| crystal | space group | theory | result | experiment |
|---|---|---|---|---|
| TaNb₂MoC₄ | #25 | PBEsol | calculated band gap 0.00 eV | - |
| TiAg₂Fr₂Te₄ | #21 | r2SCAN | density 6.005 g/cm³; mean distance to the nearest neighbour 2.969 Å; lattice constant a 6.608 Å; lattice constant b 15.50 Å; lattice constant c 6.588 Å; mean distance from Ag to its 4 nearest neighbours 2.811 Å | - |
| Au₅Sr | #216 | r2SCAN+rVV10 | volume 20.3 Å³ per atom | Au5Sr (P6/mmm): volume = 21.10 Å³/atom (diffraction) |
| In2PbCl6 | R3 | r2SCAN+rVV10 | calculated smallest direct gap 3.302 eV | - |